SrSnN2 [I-42d] | rSCAN | hole mass (harmonic mean over directions) 0.746 m_e
CaTa2O6 [P4/mmm] | mBEEF | volume 13.4 Å³/atom [measured: CaTa2O6 (Pnma): volume = 12.41 Å³/atom (diffraction)]
Mg3CuNi2In3 [P-62m] | DFT (PBEsol) | density of states within about 0.2 eV of the Fermi level 0.330 states/eV per atom | shear modulus (Hill average) 35.01 GPa | Young's modulus (Hill average) 91.96 GPa | elastic constant C11 136.4 GPa | elastic constant C12 57.04 GPa | elastic constant C13 68.82 GPa
V5W3 [Cmmm] | PET-MAD-S 1.6 (machine-learned potential) | formation energy -0.11 eV/atom
Hf5AlC2 [P-6m2] | DFT (PBEsol) | resistivity at 300 K 35.0 μΩ cm
Zn2Sb2O7 [C2/m] | r2SCAN+D3(BJ)-ATM | static dielectric constant 10.5
Sn2Si3Ge3 [Pm], +2% uniaxial strain along [001] | SevenNet-0 (machine-learned potential) | volume 25.2 Å³/atom
Na2Ga2S3Se [C2] | r2SCAN+rVV10 | hole mass (harmonic mean over directions) 0.652 m_e
Cd3Ga3Sb3SeS2 [Cm] | DFT (PBEsol) (remark: doubtful: it relaxed to a cell whose proportions differ from the given one's by over 8%) | formation energy -0.36 eV/atom
BN [F-43m], +1.5% shear strain between [110] and [001] | DFT (PBEsol) | energy relative to the unstrained cell 1.875 meV/atom | shear stress 6.834 GPa
KCuSe [Cmcm] | DFT (PBEsol) (remark: without LO-TO splitting) | highest zone-center phonon 334 cm-1
LiSeS7 [Cm] | rVV10 (remark: without LO-TO splitting) | highest zone-center phonon 652 cm-1